Cu2SiSe3 (space group Cc, no. 9) was studied in DFT-LDA, where its theoretical smallest direct gap equals 0.375 eV.
Within vdW-DF-cx, C24H10F24N10Co2 (space group P-1, no. 2) is found to have a theoretical smallest direct gap of 1.523 eV.
XeF2 (space group I4/mmm, no. 139) (+0.75% strain applied along the [001] axis) was studied in HSE06+D3, where its theoretical smallest direct gap equals 4.827 eV and its hole mass (harmonic mean over directions) equals 1.812 m_e.
Within DD-PBE0, Sr3V2O8 (space group R-3m) is found to have a theoretical smallest direct gap of 6.431 eV. When it is measured, the band gap is 3.45 eV (powder, 295 K, UV-visible diffuse reflectance).
Al4CO4 (space group Cmc21, no. 36) (+0.5% strain applied along the [100] axis) was studied in v2-sregTM, where its theoretical smallest direct gap equals 3.988 eV.
delafossite AlAgO2 (space group R-3m, no. 166) (+1.5% strain applied along the [11-20] axis) was studied in r²SCAN, where its theoretical smallest direct gap equals 3.335 eV.
Within GW (G0W0 from r²SCAN), C5FeO5 (space group C2/c, no. 15) (-1% equibiaxial strain in (001)) is found to have a theoretical smallest direct gap of 6.374 eV.
Hf3Y4Ge3O18 (space group Cm, no. 8) was studied in GGA-PBEsol, where its theoretical smallest direct gap equals 3.800 eV.